Computed values

compound, space group, system, functional, remark, result, expt.
LaRu3SiGe, P63/mmc, -, optB88-vdW, -, density of states within about 0.4 eV of the Fermi level 0.861 states/eV per atom, -
rock-salt cadmium monoxide, -, "(001) surface plane, 7.0 Å thick film", WC, -, density of states within about 0.2 eV of the Fermi level 0.063 states/eV per atom, -
FePd (iron palladium), R-3m, -, MEAM (force field), without LO-TO splitting, highest zone-center phonon frequency 172 cm-1, -
HgSO4 (mercury(II) sulfate), -, sheet, HSE06@PBE, -, electron affinity 4.7 eV, -
ordered Sn0.25Ge0.75, P-4m2, "neutral Sn on the Ge site (next to 4 Ge), cell size N_atoms = 32", r2SCAN, -, density of states within about 0.4 eV of the Fermi level 0.036 states/eV per atom, -
Nb2CN, C2/m, "(100) surface, 13.4 Å film", RPBE, doubtful: it includes the strain energy of another functional's geometry, surface energy 1.2 J/m2, -
zinc-blende cadmium(II) sulfide, F-43m, "(110) surface plane, 6.3 Å thick film", rSCAN, -, electron affinity 4.1 eV, "CdS (P63mc): electron affinity 4.8 eV (single crystal, photoemission)"
Pt6GeGaSi, P-6, -, PET-MAD-S 1.6 (machine-learned potential), -, bulk modulus 184 GPa, -
InGa5As2Sb4, P1, "neutral As on the Sb site (site 1 of 4), cell size N_atoms = 24", PBE, -, mean outward shift of the defect site's first shell of neighbours -0.115 Å; largest shift of a host atom 0.146 Å, -
NbSTe, R3m, -, PBEsol, -, theoretical band gap 0.0 eV, -
ordered HfS0.5Se1.5, Pm, -, rev-vdW-DF2, -, formation energy -1.4 eV/atom, -
CuPt-ordered InAs0.5Sb0.5, R3m, "Sn at the Sb position, site fraction 1/7", r2SCAN, -, density of states within about 0.4 eV of the Fermi level 0.167 states/eV per atom, -